Computed values

RhSn2 intermetallic (Fm-3m) by PET-OMAD-S (machine-learned potential) -> average volume per atom 21.0 Å^3/atom [experimental value: RhSn2 (I4/mcm): volume 19.25 Å³/atom (diffraction)]
Ru2Pt (P-6m2) by PBEsol+DMFT -> largest local d moment surviving at long times in the paramagnet 0.261 μ_B, largest instantaneous d-shell moment m_inst 1.616 μ_B
B2 CoFe by mTASK -> magnetic moment per atom 2.48 μ_B/atom [experimental value: saturation moment per atom 2.5 μB (0 K)]
WNi2 (P6/mmm) by EAM (force field) -> elastic constant C44 41.38 GPa, isotropic Poisson ratio (VRH) 0.334, aggregate compressional wave velocity VP 4.507 km s⁻¹, vt (polycrystal) 2.251 km s⁻¹, Debye temperature from elastic wave velocities 319.8 K
BeZnTe2 (P3m1), -2.25% biaxial strain in the (0001) plane, other dimensions held by PET-OMat-S (machine-learned potential) -> strain energy per atom 10.27 meV/atom, avg. in-plane stress (+ = tension) -2.938 GPa
HfMoNb2Ge2 (hafnium molybdenum niobium germanide) (I4mm) by WC+SOC -> electronic DOS in a window of about ±0.2 eV centered on the Fermi energy 0.664 states/eV per atom
ordered Al0.6Ga0.4As (R3m) by r2SCAN -> theoretical minimum vertical band gap 1.481 eV
BeCu2SnSeS3 (P1) by HSE06 -> avg. distance from S to its 4 NNs 2.302 Å
CaNi4S8 (calcium nickel sulfide) (R-3m) by HSE06 -> electronic DOS in a window of about ±0.4 eV centered on the Fermi energy 0.595 states/eV per atom
Mg2Zn2S3Se (R3m) by PBEsol (remark: doubtful) -> c-axis lattice thermal conductivity at 300 K 5.979 W m-1 K-1
ScSbS2F2 (Pmn21) by SCAN+rVV10 -> CBM effective mass 1.23 m_e
Mn5Fe (P-62m), +2.25% shear strain between [11-20] and [1-100] by r2SCAN (remark: without LO-TO splitting) -> highest optical phonon frequency at Γ 293 cm^-1
Cs2NaAsCl6 (Fm-3m) by AM05 -> average volume per atom 29.9 Å^3/atom
corundum-type V2O3 (R-3c), -3.6% biaxial strain in (10-10), no Poisson relaxation by LDA -> electronic DOS in a window of about ±0.2 eV centered on the Fermi energy 0.595 states/eV per atom, spin polarization near EF 62.56 %, maximum site-projected spin moment 1.155 μ_B [experimental value: unstrained V2O3 (R-3c): ordered moment 1.2 μB (for V)]
Al3AsSb2 (P3m1) by PET-OMAD-S (machine-learned potential) -> wavenumber of the lowest-lying optical phonon at the Brillouin zone centre (negative if imaginary) 45.12 cm^-1, average κL at 300 K 27.45 W m-1 K-1, phonon thermal conductivity perpendicular to the c-axis at 300 K 29.13 W m-1 K-1, c-axis lattice thermal conductivity at 300 K 24.09 W m-1 K-1, κl,avg (300 K, no isotope scattering) 27.85 W m-1 K-1
GeSi3O8 (Cmmm) by PBEsol0 -> theoretical energy gap 6.88 eV
NiCo2Si2 (nickel cobalt silicide) (P3m1), in the NiCo2Ge2 lattice by PBEsol -> bulk resistivity at room temperature 21.4 uOhm cm
CaNb2Pt2 intermetallic (I4/mmm) by r2SCAN (remark: without LO-TO splitting) -> highest optical phonon frequency at Γ 210 cm^-1
Ga3AlBi3As (gallium aluminum bismuth arsenide) (Pm) by r2SCAN -> average volume per atom 29.6 Å^3/atom
NiCo3Si4 (R3) by vdW-DF -> electronic DOS in a window of about ±0.2 eV centered on the Fermi energy 0.392 states/eV per atom
Rh2ZnAl (Fm-3m), +1% uniaxial strain along [001] by MACE-MPA-0 (machine-learned potential) (remark: without LO-TO splitting) -> highest optical phonon frequency at Γ 278 cm^-1
Ag3Te2 (silver telluride) (P4mm) by HSE06 -> average volume per atom 25.3 Å^3/atom
SrAsH (R3m), in the SrPH lattice by B3PW91 -> theoretical minimum vertical band gap 2.767 eV
LiYRhSb (lithium yttrium rhodium antimonide) (F-43m) by vdW-DF -> formation energy -0.79 eV/atom